Task: estimate the r²SCAN+rVV10 result for NaLi$_{2}$AlF$_{6}$ (R3).
Answer: ΔE$_{f}$ -3.48 eV per atom

Q: What does GGA-PBE give for Cs$_{2}$HgCrS$_{4}$ (I-4)?
A: The ΔE$_{f}$ is -0.74 eV per atom.

Q: What does r²SCAN give for CoFeO(PO4) (Imma)?
A: The ΔE$_{f}$ is -1.89 eV per atom.

Task: estimate the GGA-PBE result for RbAuI$_{2}$ (R-3m).
Answer: ΔE$_{f}$ -0.79 eV per atom

Task: estimate the r²SCAN+rVV10 result for RbLiReCl$_{6}$ (Pmmm).
Answer: ΔE$_{f}$ -1.38 eV per atom

Task: estimate the r²SCAN+U+rVV10 result for Li2Si2O5 (Ccc2).
Answer: ΔE$_{f}$ -2.89 eV per atom
When it is measured, the formation enthalpy is -2560 kJ/mol (powder, 298.15 K, hydrofluoric acid solution calorimetry).

Task: estimate the r²SCAN+U+rVV10 result for K3NaFeCl6 (R-3c).
Answer: ΔE$_{f}$ -1.96 eV per atom

Q: What does r²SCAN give for Hf7Ge3O20 (Pban)?
A: The ΔE$_{f}$ is -3.20 eV per atom.

Task: estimate the r²SCAN+U result for BaFeSi$_{4}$O$_{10}$ (P4/ncc).
Answer: ΔE$_{f}$ -3.00 eV per atom

Q: What does r²SCAN+rVV10 give for CuI$_{2}$Cl$_{4}$ (Iba2)?
A: The ΔE$_{f}$ is -0.41 eV per atom.

Q: What does r²SCAN+rVV10 give for ScSn2NbO6 (P-31c)?
A: The ΔE$_{f}$ is -2.54 eV per atom.

Q: What does r²SCAN+rVV10 give for TlI (R3m)?
A: The ΔE$_{f}$ is -0.61 eV per atom.
In experiments on TlI (Cmcm), the formation enthalpy is -29.6 kcal/mol (single crystal, 298 K).

Task: estimate the r²SCAN result for Hf$_{3}$W$_{2}$Ge$_{3}$C (P6$_{3}$/mcm).
Answer: ΔE$_{f}$ -0.58 eV per atom

Q: What does r²SCAN+U give for CoCr$_{3}$O$_{6}$ (R-3)?
A: The ΔE$_{f}$ is -2.07 eV per atom.

Q: What does GGA-PBE give for RbNdSe2 (R-3m)?
A: The ΔE$_{f}$ is -1.74 eV per atom.

Task: estimate the r²SCAN result for Mn3Zn3GeAs2 (Amm2).
Answer: ΔE$_{f}$ -0.05 eV per atom

Task: estimate the r²SCAN result for Na$_{2}$EuO$_{3}$ (Cmmm).
Answer: ΔE$_{f}$ -2.07 eV per atom

Task: estimate the r²SCAN result for LiMn$_{2}$TaO$_{6}$ (P312).
Answer: ΔE$_{f}$ -2.45 eV per atom

Q: What does r²SCAN+U give for NiIrO4 (Cmmm)?
A: The ΔE$_{f}$ is -1.00 eV per atom.

Task: estimate the r²SCAN+rVV10 result for Ba3Gd2Th5As10 (R-3m).
Answer: ΔE$_{f}$ -1.62 eV per atom

Task: estimate the r²SCAN result for K7Mn2O6I3 (Cm).
Answer: ΔE$_{f}$ -1.84 eV per atom

Task: estimate the r²SCAN result for Nb$_{3}$N$_{5}$ (Pnma).
Answer: ΔE$_{f}$ -0.93 eV per atom

Q: What does r²SCAN+rVV10 give for Li$_{3}$Cr$_{2}$TcO$_{6}$ (C2/m)?
A: The ΔE$_{f}$ is -2.18 eV per atom.

Task: estimate the r²SCAN+rVV10 result for LiCuNbBr$_{7}$ (C2).
Answer: ΔE$_{f}$ -1.00 eV per atom

Q: What does HSE give for Cs$_{2}$CaH$_{2}$Cl$_{2}$ (I4/mmm)?
A: The ΔE$_{f}$ is -1.39 eV per atom.

Task: estimate the r²SCAN result for ScCuPb (Pnma).
Answer: ΔE$_{f}$ -0.33 eV per atom

Q: What does r²SCANh give for Cd$_{2}$Hf$_{3}$O$_{8}$ (C2/m)?
A: The ΔE$_{f}$ is -2.94 eV per atom.

Q: What does r²SCAN+rVV10 give for BaBeSn2S6 (P1)?
A: The ΔE$_{f}$ is -1.03 eV per atom.

Task: estimate the r²SCAN+rVV10 result for Ba2Eu2ON2 (I4/mmm).
Answer: ΔE$_{f}$ -1.15 eV per atom

Q: What does r²SCAN+rVV10 give for BaBiSe$_{2}$F (P4/nmm)?
A: The ΔE$_{f}$ is -1.97 eV per atom.

Q: What does r²SCANh give for TlAg$_{2}$PS$_{4}$ (I-42m)?
A: The ΔE$_{f}$ is -0.39 eV per atom.

Task: estimate the optB86b-vdW result for Th$_{2}$N$_{2}$Te (I4/mmm).
Answer: ΔE$_{f}$ -1.93 eV per atom